DFT results

Q: What does PBEsol give for Sr2HgO2Cl2 [C2/m] (-0.5% biaxial strain in the (001) plane) (remark: without LO-TO splitting)?
A: The top zone-centre optical mode is 606 cm^-1.

Q: What does PBEsol give for delafossite YCuO2 [R-3m] (+2% biaxial strain in the (11-20) plane, other dimensions held)?
A: The wavenumber of the lowest-lying optical phonon at the Brillouin zone centre (negative if imaginary) is 122.6 cm^-1, the ε∞ (isotropic average) is 4.976 and the static refractive index n(0) averaged over directions is 2.231.

Q: What does PBEsol give for InAl3BSb5 [R3m]?
A: The DOS within ~0.2 eV of EF is 0.049 states/eV per atom.

Q: What does r2SCAN give for K2CaCl4 [C2/m]?
A: The static dielectric constant is 6.2.

Q: What does r2SCAN give for Sr3YO [Pm-3m]?
A: The formation energy is -0.83 eV atom⁻¹.

Q: What does HISS+SOC give for CdZn3S4 [P3m1]?
A: The computed lowest direct band-gap energy E_dir is 3.177 eV.
As measured, Cd0.25Zn0.75S (alloy, P63mc) has a band gap of 3.2 eV (film, optical absorption).

Task: estimate the SevenNet-l3i5 (machine-learned potential) result for Au2Ag3In [P-6m2].
Answer: second-order elastic constant C44 18.65 GPa, isotropic Poisson ratio (VRH) 0.435, longitudinal sound velocity vl (polycrystalline) 3.072 km/s, aggregate shear-wave velocity VS 1.040 km/s and Debye temperature derived from elastic moduli 132.3 K

Task: estimate the r²SCAN+D3(BJ) result for ordered NaIn0.5Ga0.5S2 [I-4] (remark: doubtful: it includes the strain energy of another functional's geometry).
Answer: formation energy -1.16 eV atom⁻¹